RbSO2F (P21/m): theory against experiment

### Volume
| source | value | notes |
|---|---|---|
| experiment | 19.46 Å³/atom | diffraction |
| experiment | 19.16 Å³/atom | diffraction |
| rev-vdW-DF2 | 19.05 Å³/atom | calculated |
| r2SCAN+rVV10 | 18.37 Å³/atom | calculated |
| r2SCAN meta-GGA | 19.17 Å³/atom | calculated |
| SevenNet-0 (machine-learned potential) | 21.28 Å³/atom | calculated |
| DFT (PBEsol) | 19.1 Å³/atom | calculated |
| PET-OMat-S (machine-learned potential) | 20.93 Å³/atom | calculated |
| PBEsol+D3 | 17.75 Å³/atom | calculated |